First-principles data

We ran DFT-PBE on PbGe [No. 216] (at the lattice parameters of PbSn) and found that its electronic density of states near the Fermi level (within about 0.2 eV) is 0.317 states/eV per atom, its mean Fermi velocity ⟨v_F⟩ is 6.799 10⁵ m/s, its shear modulus (VRH average) is 13.11 GPa, its Young's modulus (Voigt–Reuss–Hill average) is 29.47 GPa, its C11 is 26.80 GPa and its C12 is 6.17 GPa.
We ran DFT-r2SCAN on CeIr5 [P6/mmm] (at 15 GPa) and found that its cell volume per atom is 16.4 Å3/atom. In experiments on CeIr5 (P6/mmm) at ambient pressure, the volume is 17.43 Å³/atom (diffraction).
We ran DFT-PBEsol on Pb3HfNb2O9 [Cmmm] (-3% biaxial strain in the (001) plane, other dimensions held) and found that its mean NN distance is 2.133 angstrom, its min. Pb–1NN distance is 2.740 angstrom and its maximum distance from Pb to its first-shell neighbors is 2.846 angstrom.
When TiGa₂O₅ [No. 15] (uniaxial strain ∥ [010]: -0.8%) is calculated with PBE0, the calculated direct gap E_g,dir is 4.987 eV.
We ran revPBE on Zn₂As₂O₇ [No. 12] ((010) plane strained biaxially by -2%) and found that its calculated direct gap E_g,dir is 2.747 eV.
When Ge₃C [No. 12] ((010) plane strained biaxially by +2%) is calculated with SevenNet-0 (machine-learned potential), the cell volume per atom is 17.7 Å3/atom.
We ran revTPSS on IrLi [No. 187] ([0001]–[11-20] shear strain: +2.25%) and found that its calculated energy band gap is 0.00 eV.
When CoLaSrO₄ [No. 63] is calculated with DFT-PBE (remark: doubtful), the highest spin magnetic moment among all atomic sites is 1.049 μ_B.
When ordered Al₀.₅Sc₀.₂₅In₀.₂₅N [No. 10] is calculated with DFT-PBEsol (remark: doubtful), the CBM effective mass is 0.54 m_e.
We ran DFT-PBE on a sheet of GeSc₂Se₂Te₂ and found that its calculated direct gap E_g,dir is 0.792 eV.
We ran rSCAN on hcp Ag (initially HCP) and found that its electronic density of states near the Fermi level (within about 0.2 eV) is 0.266 states/eV per atom and its mean Fermi velocity ⟨v_F⟩ is 14.37 10⁵ m/s.
When ordered Ga₀.₅Al₀.₅P [No. 156] (at the lattice parameters of GaAlAs₂) is calculated with DFT-PBE, the shear modulus (VRH average) is 42.53 GPa, the Young's modulus (Voigt–Reuss–Hill average) is 96.06 GPa, the C11 is 104.8 GPa, the C12 is 17.27 GPa and the C13 is 7.47 GPa.
We ran DFT-r2SCAN on Ti₃C₂Ge MAX phase ((0001) plane strained biaxially by +1.5%) and found that its electronic density of states near the Fermi level (within about 0.4 eV) is 0.311 states/eV per atom, its strain energy E_s is 7.060 meV/atom and its average in-plane stress (σ_xx + σ_yy)/2 (tensile > 0) is 6.056 GPa.
When LuAgZnP2 [P3m1] is calculated with GW (G₀W₀@PBE) (remark: doubtful), the calculated direct gap E_g,dir is 1.133 eV.
When La2ZnNbO6 [P4/mmm] is calculated with rSCAN, the electronic density of states near the Fermi level (within about 0.2 eV) is 0.377 states/eV per atom.
When TiS₂ [No. 164] ((0001) plane strained biaxially by +2%) is calculated with PBE+D3(BJ), the frequency of the lowest Γ-point optical mode (negative values denote imaginary frequencies) is 145.2 cm^-1.
When AlIr [No. 221] (at the lattice parameters of CoAl) is calculated with DFT-PBE, the electronic density of states near the Fermi level (within about 0.2 eV) is 0.155 states/eV per atom, the mean Fermi velocity ⟨v_F⟩ is 4.493 10⁵ m/s, the shear modulus (VRH average) is 196.9 GPa, the Young's modulus (Voigt–Reuss–Hill average) is 518.3 GPa, the C11 is 658.5 GPa and the C12 is 376.4 GPa.
When WTiSi₄ [No. 38] is calculated with TPSS (remark: doubtful: it includes the strain energy of another functional's geometry), the formation energy from the elements is -0.28 eV per atom.
When ordered Mg₀.₇₅Zn₀.₂₅O [No. 166] ((10-10) plane strained biaxially by -2.25%) is calculated with rigid-ion Morse (force field), the strain energy E_s is 11.08 meV/atom and the average in-plane stress (σ_xx + σ_yy)/2 (tensile > 0) is -8.701 GPa.
When cubic CuKF₃ is calculated with DFT-PBEsol, the cell volume per atom is 12.9 Å3/atom. As measured, CuKF3 (I4/mcm) has a volume of 13.49 Å³/atom (diffraction).
When PbSi₃C₃Sn [No. 156] is calculated with rVV10, the lattice parameter along the a axis is 3.161 angstrom, the c-axis length is 14.47 angstrom, the volumetric mass density is 5.920 g cm⁻³, the mean NN distance is 2.081 angstrom, the min. C–1NN distance is 1.915 angstrom and the maximum distance from C to its first-shell neighbors is 1.933 angstrom.
We ran DFT-HSE06 on TiZr₂Pb₃O₉ [No. 6] and found that its calculated direct gap E_g,dir is 4.137 eV.
When a sheet of WTe2 is calculated with DFT-PBE, the average in-plane Young's modulus Y_2D is 87.13 N/m.
When OsCaO₃ [No. 140] (uniaxial strain ∥ [110]: +0.75%) is calculated with DFT-PBE, the electronic density of states near the Fermi level (within about 0.2 eV) is 0.555 states/eV per atom, the strain energy E_s is 0.278 meV/atom and the applied uniaxial stress (σ > 0 for tension) is 1.367 GPa.